First-principles data

Q: What does GGA-PBE give for BeAu4S6 [R-3m, no. 166]?
A: The density of electronic states g(E) within roughly 0.4 eV on either side of the Fermi level is 0.328 states/eV per atom.

Q: What does LAK give for Co2Ni3Si10 [I4/mmm, no. 139] (at p = 6 GPa)?
A: The cell volume per atom is 12.5 Å3/atom.

Task: estimate the GGA-PBE result for ordered Sc0.25In0.25Al0.5N [P2/m, no. 10].
Answer: cell volume per atom 10.3 Å3/atom

Q: What does GGA-PBEsol give for SnBi2Te4 [I-4m2, no. 119] (remark: doubtful: it includes the strain energy of another functional's geometry)?
A: The E_form is -0.11 eV per atom.
Measurements on SnBi2Te4 (R-3m) find a formation enthalpy of -170.5 kJ/mol (298 K, EMF).

Q: What does rigid-ion Morse (force field) give for ordered Ge0.5Si0.5O2 [P2, no. 3] (uniaxial strain ε = -1% along [001])?
A: The strain energy E_s is 0.241 meV/atom and the longitudinal stress in uniaxial tension (+) or compression (−) is -0.519 GPa.

Task: estimate the CHGNet 0.3.0 (machine-learned potential) result for GdCu [Pm-3m] (at 4 GPa).
Answer: cell volume per atom 20.4 Å3/atom
Measurements on GdCu (Pm-3m) at ambient pressure find a volume of 21.47 Å³/atom (diffraction).

Q: What does DFT-LDA give for ordered CaZr0.5Ti0.5O2S [I4mm, no. 107] (remark: doubtful)?
A: The conduction-band effective mass is 0.87 m_0.

Task: estimate the GGA-PBEsol result for RuNi2Si6 [I4/mmm, no. 139].
Answer: cell volume per atom 13.6 Å3/atom